When orthorhombic BaCuInS3 (space group #33) is calculated with r2SCAN+rVV10, the bulk modulus B0 is 51 GPa. We ran r2SCAN+U+rVV10 on tetragonal MoSiO5 (space group #85) and found that its bulk modulus B0 is 57 GPa. When monoclinic Mg3Mn2Ti5N10 (space group #11) is calculated with DFT (r2SCAN), the bulk modulus B0 is 224 GPa. When orthorhombic CaVO3 is calculated with r2SCAN+U, the bulk modulus B0 is 185 GPa. When orthorhombic Ti8CdB14Sb (space group #31) is calculated with DFT (r2SCAN), the bulk modulus B0 is 201 GPa. We ran r2SCAN+rVV10 on hexagonal K6MnSe4 (space group #186) and found that its bulk modulus B0 is 22 GPa. When tetragonal Ni8Pt8B (space group #139) is calculated with DFT (r2SCAN), the bulk modulus B0 is 233 GPa. When BaSr2O3 (space group Immm) is calculated with DFT (r2SCAN), the bulk modulus B0 is 86 GPa. We ran DFT (r2SCAN) on hexagonal TmCuO2 (space group #194) and found that its bulk modulus B0 is 139 GPa. We ran DFT (r2SCAN) on monoclinic GeNb6O16 (space group #9) and found that its bulk modulus B0 is 116 GPa. When tetragonal Mn3Si (space group #86) is calculated with DFT (r2SCAN), the bulk modulus B0 is 90 GPa. When tetragonal MgHg2Cd2Te5 (space group #119) is calculated with r2SCAN+rVV10, the bulk modulus B0 is 42 GPa. When orthorhombic Pt2SiP2Se (space group #29) is calculated with r2SCAN+rVV10, the bulk modulus B0 is 170 GPa. When rhombohedral BiOCl (space group #166) is calculated with r2SCAN+rVV10, the bulk modulus B0 is 35 GPa. In the lab, BiOCl (P4/nmm) shows a bulk modulus of 54 GPa (nanostructure, high-pressure X-ray diffraction). We ran DFT (r2SCAN) on Pt4Au3In (space group P4/mmm) and found that its bulk modulus B0 is 197 GPa. When tetragonal Ta3S2 (space group #139) is calculated with r2SCAN+D4, the bulk modulus B0 is 77 GPa. We ran DFT (r2SCAN) on rhombohedral BaHf6N9 (space group #148) and found that its bulk modulus B0 is 118 GPa. When tetragonal Zn3H2O2 (space group #115) is calculated with DFT (r2SCAN), the bulk modulus B0 is 32 GPa. We ran DFT (r2SCAN) on Sc2Ti3C2N3 (space group I4/mmm) and found that its bulk modulus B0 is 244 GPa. We ran r2SCAN+rVV10 on monoclinic SbP6 (space group #12) and found that its bulk modulus B0 is 34 GPa. When tetragonal Mn3GaGe4 (space group #118) is calculated with DFT (r2SCAN), the bulk modulus B0 is 71 GPa. When HgCdS2 (space group I-42d) is calculated with r2SCAN+rVV10, the bulk modulus B0 is 62 GPa. When Sc4Zr2Ti3Al19 (space group P4/mmm) is calculated with DFT (r2SCAN), the bulk modulus B0 is 100 GPa. When trigonal Cs3Bi7O9Te3 (space group #147) is calculated with DFT (r2SCAN), the bulk modulus B0 is 19 GPa.